As measured, InTe (tetragonal TlSe-type, I4/mcm) has a band gap of 0.4 eV (77 K, scanning tunnelling spectroscopy). With rev-vdW-DF2, we obtain for indium monotelluride (InTe) in R-3m, rhombohedral (remark: doubtful: the gap is so narrow that the bands may be crossed or inverted) a calculated direct band gap of 0.045 eV. With DFT-HSE06, we obtain for MgGaAlSe2STe in P1, triclinic an average distance from S to its 3 nearest neighbors of 2.355 angstrom. With DFT-PBEsol, we obtain for SrZnAsF in P4/nmm (remark: doubtful) a cell length c of 9.026 angstrom. With DFT-PBEsol, we obtain for Pb2Si3 in C2/m, monoclinic a Debye temperature from elastic constants of 239.2 K. With DFT-HSE06, we obtain for Ti2V3S4Se6 in P3m1, trigonal (at the lattice parameters of Ti2Sn3S4Se6) a density of states N(E) averaged over approximately EF ± 0.4 eV of 0.275 states/eV per atom, a DOS spin polarization near EF of 73.38 % and a largest single-site spin moment (m_max) of 1.833 μB. Calculations on ScTiInAl in I4/mmm, tetragonal with DFT (LDA) yield a density of states N(E) averaged over approximately EF ± 0.2 eV of 1.157 states/eV per atom and a largest single-site spin moment (m_max) of 0.002 μB. With r2SCAN+rVV10, we obtain for Pt2Au3 in R-3m, rhombohedral a density of states N(E) averaged over approximately EF ± 0.2 eV of 0.433 states/eV per atom. With LDA (VWN), we obtain for Au3AlRh2S6 in C2/m, monoclinic a calculated VBM–CBM gap of 0.97 eV.